First-principles data

Formula; Space group; System; Functional; Remark; Result; observed
Cl4 Mo1 O1 Tl1; C2; uniaxially strained by +3% along [001]; PBEsol+DMFT; -; calculated band gap 0.54 eV; -
ordered SrMg0.25Zn0.75; Cmmm; -; r2SCAN meta-GGA; -; "density of states within about 0.4 eV of the Fermi level 0.734 states/eV per atom; energy relative to the P4/mmm order -12.67 meV/atom"; -
Na2ZnBr4; Cmmm; +2% biaxial strain in the (001) plane; PET-MAD-S 1.6 (machine-learned potential); -; volume 29.0 Å³ per atom; unstrained Na2ZnBr4 (Pnma): volume = 29.81 Å³/atom (diffraction)
Ni5 Zn1; Cmmm; uniaxially strained by +3% along [100]; HSE06 hybrid DFT; -; calculated band gap 0.00 eV; -
Ag4 Sc1 Sr2 Y1 Zn4; C2/m; sheared by +3.38% between the [001] and [010] axes; SevenNet-l3i5 (machine-learned potential); -; "energy relative to the unstrained cell 1.642 meV/atom; shear stress 0.665 GPa"; -
Co3 Mn2 Ni3 Pt4; P2/m; ε_biax = +4.5% in the (001) plane; DFT (PBEsol); -; "longest distance from Ni to its first shell of neighbours 2.856 Å; strain normal to the (001) plane -6.569 %"; -
C2 Hg1 N2; I-42d; sheared by +1.5% between the [110] and [001] axes; optB88-vdW; -; calculated smallest direct gap 5.062 eV; -
Fe5 Ir1; Amm2; sheared by +0.75% between the [100] and [001] axes; DFT (PBEsol); doubtful; magnetic moment 0.04 μB per atom; -
NaLiBeGeSe4; I-4; -1% uniaxial strain along [001]; r2SCAN meta-GGA; -; hole mass (harmonic mean over directions) 0.649 m_e; -
F3 Ga1 H3 N1; Aem2; -; WC; -; volume 9.0 Å³ per atom; volume = 9.14 Å³/atom (diffraction)
Ag7 Au1 In2 Sb1; Cm; -; MACE-MPA-0 (machine-learned potential); -; volume 19.5 Å³ per atom; -
Cu2ZnSnS3Se; Cc; +3% biaxial strain in the (001) plane; SG4; -; "density of states within about 0.4 eV of the Fermi level 0.315 states/eV per atom; energy relative to the unstrained cell 11.21 meV/atom; mean in-plane stress, positive in tension 3.043 GPa"; -
S6 Se2 Sn3 Ti1; C2; -; r2SCAN meta-GGA; -; volume 23.8 Å³ per atom; -
Sn4GeSi3; Cm; -; r2SCAN meta-GGA; -; "lattice constant a 14.15 Å; lattice constant b 4.258 Å; lattice constant c 7.406 Å; density 4.773 g/cm³; mean distance to the nearest neighbour 2.501 Å; β of the conventional cell 99.88 °"; -
CuSn; I4/mmm; -; optB88-vdW; -; "density of states within about 0.2 eV of the Fermi level 0.355 states/eV per atom; mean Fermi velocity 10.24 10⁵ m/s"; -
Al1 Au1 Hf1 Pd1; F-43m; -; SCAN; -; volume 16.7 Å³ per atom; -